| compound | symmetry | theory | remark | result | measured |
|---|---|---|---|---|---|
| chalcopyrite zinc silicon phosphide | No. 122 | BEEF-vdW | - | lattice parameter a 5.433 Å; unit-cell parameter c 10.527 Å | a = 5.4, c = 10.44 Å |
| ZnNd2BaO5 | No. 140 | DFT-LDA | of the electrons alone, at long wavelengths | optical index n 2.21; birefringence 0.0268 | - |